Simulation summary

Within PBE, TiMoN$_{2}$ (space group P$\bar{6}$m2) is found to have a softest optical mode frequency at q = 0 (negative if unstable) of 233.3 1/cm.
Within GFN1-xTB (tight binding), Ge5Si (space group P3m1) (remark: without LO-TO splitting) is found to have a highest-frequency Γ mode without LO–TO splitting of 317 1/cm.
Within PBEsol, CdZnTe2 (space group P-4m2) (-1% uniaxial strain along [100]) is found to have a ΔE vs. the undeformed cell of 0.554 meV per atom and a uniaxial tensile stress (negative in compression) of -0.510 GPa.
Within LDA, MnNiCl$_{2}$I$_{2}$ (space group Cm) (uniaxial [001] strain of +0.8%) is found to have a maximum site-projected spin moment of 4.358 μB, a ΔE vs. the undeformed cell of 0.290 meV per atom and a uniaxial tensile stress (negative in compression) of 0.483 GPa.
Within PET-MAD-S 1.6 (machine-learned potential), InGaN2 (space group Cm) is found to have a V/N of 13 Å³/atom.
Within PBE, ordered Si$_{0.5}$Sn$_{0.5}$ (space group Cm) is found to have a N(E) within ~0.2 eV of E$_{F}$ of 0.054 states/eV per atom.
ordered Ga$_{0.75}$Al$_{0.25}$ (space group I4/mmm) (under 16 GPa pressure) was studied in PBE, where its unit cell dimension a equals 3.930 Å, its c-axis lattice parameter equals 7.880 Å, its ρ equals 6.442 g/cc, its average nearest-neighbour interatomic distance equals 2.779 Å, its shortest Al nearest-neighbour distance equals 2.779 Å and its longest Al bond length in the first coordination shell equals 2.783 Å.
tetragonal Al2 Lu1 O6 Y1 (space group I-42m) (with the lattice vectors of LaYAl2O6) was studied in PBEsol, where its calculated minimum direct band gap equals 3.661 eV.
K$_{2}$NiC$_{2}$O$_{6}$ (space group Fdd2) was studied in PBE+U, where its magnetic moment equals 0.2 Bohr magnetons per atom.
PdCuAuGe (space group F$\bar{4}$3m) (under 5 GPa pressure) was studied in PBEsol, where its unit cell dimension a equals 6.154 Å, its ρ equals 12.53 g/cc, its average nearest-neighbour interatomic distance equals 2.665 Å and its average distance from the Ge site to its 8 nearest neighbors equals 2.665 Å.
TaCr$_{7}$Co$_{4}$As$_{12}$ (space group Pm) was studied in PBE, where its magnetic moment equals 0.6 Bohr magnetons per atom.
Within PBEsol, Sc2AlN3 (space group C2/m) (C2/m order with 39% unlike pairs) is found to have a formation energy of -1.8 eV atom⁻¹.
Within PBE, SnSi$_{2}$CGe$_{2}$ (space group P3m1) is found to have an elastic constant C$_{44}$ of 33.62 GPa.
In the lab, Al (Fm-3m) shows a volume of 16.60 Å³/atom (diffraction). Al was studied in PET-OMat-S (machine-learned potential), where its V/N equals 16 Å³/atom.
CdSnO$_{2}$ (space group P4/nmm) (under 1 GPa pressure) was studied in r2SCAN+rVV10, where its hole conductivity effective mass (directional harmonic mean) equals 0.606 m₀.
SnGeSSe (space group R3m) was studied in PET-OMAD-S (machine-learned potential), where its formation energy equals -0.4 eV atom⁻¹.
LiSbTe$_{2}$ (space group R$\bar{3}$m) was studied in HSE06@PBE, where its calculated minimum direct band gap equals 1.120 eV.
Within PBEsol, PdRu$_{5}$GeSi$_{5}$ (space group P4mm) is found to have a N(E) within ~0.4 eV of E$_{F}$ of 0.556 states/eV per atom.
LiMg (space group P$\bar{6}$m2) was studied in r2SCAN, where its N(E) within ~0.2 eV of E$_{F}$ equals 0.446 states/eV per atom and its average Fermi velocity equals 8.751 10⁵ m/s.
CuBiSbCl (space group P3m1) was studied in PBE+D3(BJ), where its ρ equals 6.067 g/cc, its average nearest-neighbour interatomic distance equals 2.561 Å, its unit cell dimension a equals 4.022 Å, its c-axis lattice parameter equals 8.396 Å and its d$_{avg}$ (Sb site to first-shell neighbours) equals 2.540 Å.
Within r2SCAN, a sheet of HfSnS2Se2 (remark: doubtful) is found to have a work function φ of 6.2 eV.
Within PBEsol, SnSi$_{7}$C$_{5}$Ge$_{3}$ (space group Pm) (+1.5% biaxial (010) strain at constant perpendicular cell length) is found to have an average nearest-neighbour interatomic distance of 2.024 Å, a shortest Ge nearest-neighbour distance of 2.292 Å and a longest Ge bond length in the first coordination shell of 2.637 Å.
Within PBEsol, HfZrTiSiO$_{8}$ (space group P2) ((100) plane strained biaxially by +2%) is found to have a ΔE vs. the undeformed cell of 6.341 meV per atom and a mean in-plane stress (negative in compression) of 4.430 GPa.
Ge5SnN8 (space group I-4) was studied in PET-OMat-S (machine-learned potential), where its bulk elastic modulus equals 164 GPa.
Within SevenNet-0 (machine-learned potential), K2Sr2Si2O7 (space group P-3) is found to have an elastic constant C$_{11}$ of 13.79 GPa, an elastic constant C$_{12}$ of 61.79 GPa, an elastic constant C$_{13}$ of -2.90 GPa, an elastic constant C$_{33}$ of 56.69 GPa and an elastic constant C$_{44}$ of -23.72 GPa.
Within PBE+U, LiCr$_{2}$Te$_{2}$O$_{10}$ (space group C2/m) is found to have a magnetic moment of 0.3 Bohr magnetons per atom.
Within PBE, Nb$_{2}$MnSi$_{6}$ (space group C222) ((001) plane strained biaxially by +2%) is found to have a N(E) within ~0.2 eV of E$_{F}$ of 0.250 states/eV per atom, a spin polarization near E$_{F}$ of -43.56 %, a maximum site-projected spin moment of 1.084 μB, a ΔE vs. the undeformed cell of 11.10 meV per atom and a mean in-plane stress (negative in compression) of 6.367 GPa.
Experiment gives LaSb (Fm-3m) a volume of 33.93 Å³/atom (diffraction). Within r2SCAN+D4, B1 LaSb is found to have a V/N of 35 Å³/atom.
Within PBE, rhombohedral Pb1 Sb2 Ti1 (space group R3m) (-2.4% uniaxial deformation along [0001]) is found to have a ΔE vs. the undeformed cell of 1.065 meV per atom and a uniaxial tensile stress (negative in compression) of -0.325 GPa.
Within PBEsol, YSc$_{2}$InN$_{4}$ (space group Pmm2) ((001) plane strained biaxially by +2.4%) is found to have a V/N of 13 Å³/atom.
Within PET-MAD-S 1.6 (machine-learned potential), ZrTa$_{5}$CN$_{5}$ (space group P3m1) is found to have a bulk elastic modulus of 258 GPa.
Within PBE, ordered Sn$_{0.5}$Si$_{0.5}$O$_{2}$ (space group P2) (under 6 GPa pressure) is found to have a V/N of 11 Å³/atom.